First-principles data

Crystal  Symmetry  Case  measured  Theory  Remark  Result
Sr2Sc2O5  P4/mmm  -3% uniaxial strain along [100]  -  DFT-r2SCAN  -  strain energy E<sub>s</sub> 0.906 meV per atom; uniaxial stress (+ tensile, − compressive) -0.720 GPa
Al8SiCN4S2  Amm2  -  -  DFT-PBEsol  -  V/N 13.8 Å3/atom
hexagonal Na<sub>3</sub>Ba<sub>3</sub>As<sub>2</sub>Bi  P-62m  at 3 GPa  -  GLLB-SC  -  hole effective mass m<sub>h</sub>* harmonically averaged over directions 0.347 m0
trigonal Mo<sub>2</sub>STe<sub>3</sub>  P3m1  -  -  rev-vdW-DF2  -  V/N 23.4 Å3/atom
cubic Cs<sub>2</sub>NaNF<sub>6</sub>  Fm-3m  at 3 GPa  -  rev-vdW-DF2  -  hole effective mass m<sub>h</sub>* harmonically averaged over directions 6.460 m0
Ga6BAs7  R3m  -  -  DFT-HSE06  -  calculated band-gap energy 0.65 eV
tetragonal RbBiV<sub>2</sub>O<sub>6</sub>  I-42m  -  -  rSCAN  doubtful: it includes the strain energy of another functional's geometry  ΔE<sub>f</sub> -2.13 eV per atom
tetragonal PbSnZnSe<sub>3</sub>  I4mm  -  -  PET-MAD-S 1.6 (machine-learned potential)  -  V/N 26.2 Å3/atom
orthorhombic BaAu<sub>2</sub>P<sub>4</sub>  Fddd  -  a = 6.517, b = 8.867, c = 21.844 Å (293 K, diffraction, on the paper's own axes)  DFT-HSE06  -  unit-cell edge length a 6.390 angstrom; length of lattice vector b 9.092 angstrom; cell parameter along the c axis 22.50 angstrom; density 6.657 g/cm³; mean nearest-neighbour distance 2.411 angstrom; shortest bond length from P to its first coordination sphere 2.196 angstrom
rhombohedral Sr<sub>2</sub>TiBiSe<sub>6</sub>  R-3  -  -  AM05  doubtful: it includes the strain energy of another functional's geometry  ΔE<sub>f</sub> -1.16 eV per atom
hexagonal CdMg<sub>5</sub>  P-62m  -  -  DFT-HSE06  -  calculated band-gap energy 0.00 eV
trigonal Nb<sub>4</sub>Mo<sub>3</sub>Ni<sub>2</sub>  P-3m1  -1.5% uniaxial strain along [1-100]  -  SevenNet-l3i5 (machine-learned potential)  -  strain energy E<sub>s</sub> 0.659 meV per atom; uniaxial stress (+ tensile, − compressive) -0.934 GPa
GeSb<sub>2</sub>Te<sub>4</sub>  -  2D sheet  -  DFT (LDA)  -  calculated band-gap energy 0.33 eV
monoclinic Sr<sub>3</sub>Zn<sub>2</sub>P<sub>4</sub>  C2/m  -  -  DFT (LDA)  -  calculated band-gap energy 0.00 eV
rhombohedral Pb<sub>2</sub>CGe  R3m  +0.75% uniaxial strain along [0001]  -  DFT-r2SCAN  -  calculated band-gap energy 0.00 eV
orthorhombic Ba<sub>4</sub>O<sub>2</sub>TeSe  Amm2  -  -  DFT-PBEsol  -  ΔE<sub>f</sub> -2.24 eV per atom
Nb5B6  Cmmm  +0.5% biaxial strain in the (001) plane  -  DFT-PBEsol  -  V/N 10.7 Å3/atom
HfZrPtSe6  Cm  -  -  r2SCAN+rVV10  -  ΔE<sub>f</sub> -1.14 eV per atom
tetragonal Mn<sub>2</sub>NiZnC  P4/mmm  spins up-up-down  -  BEEF-vdW  -  largest atomic spin magnetic moment 2.264 μ_B; energy relative to the solution from a ferromagnetic initial guess 20.04 meV per Mn atom
karrooite (MgTi2O5)  Cmcm  -1.6% biaxial strain in the (010) plane  -  DFT-r2SCAN  -  longest O bond length in the first coordination shell 2.192 angstrom; strain along the (010) plane normal 1.393 %
β-BaHfP<sub>2</sub>O<sub>8</sub>  -  -  -  MACE-MPA-0+D3(BJ) (machine-learned potential)  -  lowest zone-centre optic mode frequency (negative when imaginary) -65.70 1/cm
orthorhombic TaCu<sub>6</sub>Al<sub>5</sub>  Cmmm  +0.8% biaxial strain in the (001) plane  -  DFT-HSE06  -  DOS near E<sub>F</sub> (about ±0.4 eV) 0.304 states/eV per atom; strain energy E<sub>s</sub> 0.743 meV per atom; mean biaxial stress (tension positive) 0.913 GPa
tetragonal Li<sub>2</sub>MnGeSe<sub>4</sub>  I-42m  -  -  DFT-r2SCAN  -  bulk modulus B<sub>0</sub> 39 GPa
monoclinic Cu<sub>3</sub>AsS<sub>3</sub>Se  Cm  -2.25% biaxial strain in the (010) plane  -  MS-PBEl  -  DOS near E<sub>F</sub> (about ±0.2 eV) 0.100 states/eV per atom